Compound; Space group; System; lab value; Functional; Remark; Result
monoclinic MoN₂WZr; Cc, No. 9; -; -; vdW-DF-cx; doubtful: it includes the strain energy of another functional's geometry; enthalpy of formation -1.00 eV/atom
RbCl2; I4/mmm; -; -; optB88-vdW; -; mean atomic volume 33.4 Å^3/atom
orthorhombic ordered LaSb₀.₂P₀.₈; Immm, No. 71; -; -; DFT-PBEsol; -; enthalpy of formation -1.47 eV/atom
TiW; Fd-3m; on the lattice of VW; -; DFT-PBEsol; without LO-TO splitting; highest-frequency Γ mode without LO–TO splitting 284 cm-1
rhombohedral Zn (zinc); R3̄m, No. 166; -; Zn (P63/mmc): volume 15.21 Å³/atom (diffraction); r2SCAN+SOC; -; mean atomic volume 14.8 Å^3/atom
rhombohedral As₃In₇P₂Sb₂; R3m, No. 160; -; -; DFT-PBEsol; -; mean atomic volume 29.1 Å^3/atom
rhombohedral MgSiO₃ (magnesium metasilicate); R32, No. 155; -; MgSiO3 (enstatite, Pbca): band gap 8.8 eV (300 K, normal-incidence specular reflectance); BLYP; -; theoretical band gap 5.38 eV
HfRh2Ga; I4/mmm; -; -; LAK; -; mean atomic volume 15.9 Å^3/atom
tetragonal Ga₄Pt₃Y; P4/mmm, No. 123; -; -; DFT-r2SCAN; -; theoretical band gap 0.00 eV
tetragonal Ag₂MgSiTe₄; I4̄2m, No. 121; -1% biaxial strain in the (100) plane; -; SG4; -; theoretical band gap 0.57 eV
As4Se3; Pnma; -; -; r2SCAN+D3(BJ); -; enthalpy of formation -0.08 eV/atom
rhombohedral BZr₂; R3̄m, No. 166; -; -; DFT-HSE06; without LO-TO splitting; highest-frequency Γ mode without LO–TO splitting 759 cm-1
rhombohedral MgO₃Pt; R3c, No. 161; -; -; MACE-MPA-0 (machine-learned potential); -; enthalpy of formation -1.53 eV/atom
monoclinic Al₂NP; Cm, No. 8; -; -; PET-OMAD-S (machine-learned potential); -; "Voigt–Reuss–Hill shear modulus 63.47 GPa; Hill-averaged Young's modulus 162.6 GPa; νH 0.281; HV (empirical estimate) 9.584 GPa; longitudinal wave velocity of the polycrystalline aggregate 8.620 km/s; vt (polycrystal) 4.760 km/s"
tetragonal AgCuInTe₄Tl; I4̄, No. 82; -; -; BEEF-vdW; -; enthalpy of formation -0.19 eV/atom
YPt6Sb; P4/mmm; -; -; MACE-MPA-0 (machine-learned potential); -; compression modulus 197 GPa